C8H18Cl6N10P6 (P-1): theory against experiment

### Volume
| source | value | notes |
|---|---|---|
| measured | 11.79 Å³/atom | 120 K, diffraction |
| r2SCAN+rVV10 | 11.49 Å³/atom | calculated |